Simulation summary

## CuPt-type GaInP2, Cd on the In site (Cd_In), 1/7 substitution
GGA-PBEsol results
lattice constant a: 3.978 Å
lattice constant c: 19.79 Å
mean distance from the doped site to its 4 nearest neighbours: 2.495 Å
change in volume per atom: -0.444 %

## AlPdLi2 [F-43m]
GGA-PBE results
lattice constant a: 6.101 Å
observed: a = 6.033 Å (diffraction)

## TiHfMn2O6 [R3], Nb on the Hf site (Nb_Hf), 1/4 substitution
DFT-LDA results
lattice constant a: 5.109 Å
lattice constant c: 13.94 Å
mean distance from the doped site to its 6 nearest neighbours: 2.029 Å
change in volume per atom: -0.793 %

## GaAu [Pnma], Si on the Ga site (Si_Ga), x_Si = 6.25%
GGA-PBE results
remark: doubtful: the k-mesh, or the interpolation on it, may be too coarse
lattice constant a: 6.434 Å
lattice constant b: 3.575 Å
lattice constant c: 6.422 Å

## Pt2CuAl [P4/mmm], Ga substituting for Pt, 1 in 16
DFT-LDA results
lattice constant a: 3.885 Å
lattice constant c: 3.555 Å
mean distance from the doped site to its 12 nearest neighbours: 2.674 Å
change in volume per atom: 0.288 %

## SnZrSrBaO6 [P42/mmc]
GGA-PBEsol results
lattice constant a: 5.820 Å
lattice constant c: 8.292 Å
density: 6.277 g/cm³
mean distance to the nearest neighbour: 2.227 Å
mean distance from Sn to its 6 nearest neighbours: 2.056 Å

## InAlP2 [Cm]
r2SCAN meta-GGA results
lattice constant a: 13.32 Å
lattice constant b: 4.014 Å
lattice constant c: 11.37 Å
β of the conventional cell: 115.3 °

## V3TiO8 [P2/m], Sc on the vanadium site (Sc_V) (site 2 of 2), x_Sc = 16.7%
GGA-PBEsol results
lattice constant a: 4.583 Å
lattice constant b: 2.906 Å
lattice constant c: 9.190 Å
mean distance from the doped site to its 6 nearest neighbours: 2.065 Å
change in volume per atom: 3.902 %

## MoC [P63/mmc]
GGA-PBEsol results
lattice constant a: 2.887 Å
lattice constant c: 5.675 Å

## AuPt3 [C2/c]
GGA-PBEsol results
lattice constant a: 9.698 Å
lattice constant b: 5.589 Å
lattice constant c: 4.838 Å

## Sn2NiPtZr2 [R3m]
GGA-PBE results
lattice constant a: 4.444 Å
lattice constant c: 21.77 Å
density: 9.012 g/cm³
mean distance to the nearest neighbour: 2.680 Å
shortest distance between two atoms: 2.645 Å

## CdZnSe2 [P3m1], Ga on the Zn site (Ga_Zn) (site 1 of 2), 1/8 substitution
r2SCAN meta-GGA results
lattice constant a: 4.183 Å
lattice constant c: 13.78 Å
mean distance from the doped site to its 4 nearest neighbours: 2.576 Å
change in volume per atom: 1.259 %

## NbWSe4 [P-6m2]
r2SCAN+rVV10 results
lattice constant a: 3.380 Å
lattice constant c: 13.00 Å

## SnNiCuAg [F-43m], Sb on the Sn site (Sb_Sn), 1/8 substitution
GGA-PBEsol results
lattice constant a: 6.169 Å
mean distance from the doped site to its 8 nearest neighbours: 2.657 Å
change in volume per atom: 0.228 %

## hcp Ru, substitutional Co (Co_Ru), x_Co = 2.78%
GGA-PBE results
lattice constant a: 2.714 Å
lattice constant c: 4.285 Å
mean distance from the doped site to its 12 nearest neighbours: 2.674 Å
change in volume per atom: -0.579 %

## quartz-type GeO2
GGA-PBEsol results
lattice constant a: 4.988 Å
lattice constant c: 5.693 Å
density: 4.249 g/cm³
mean distance to the nearest neighbour: 1.754 Å
shortest distance between two atoms: 1.754 Å
observed: a = 4.987, c = 5.652 Å (alpha-quartz type, 300 K, diffraction), density = 4.25 g/cm³ (hexagonal, 298 K)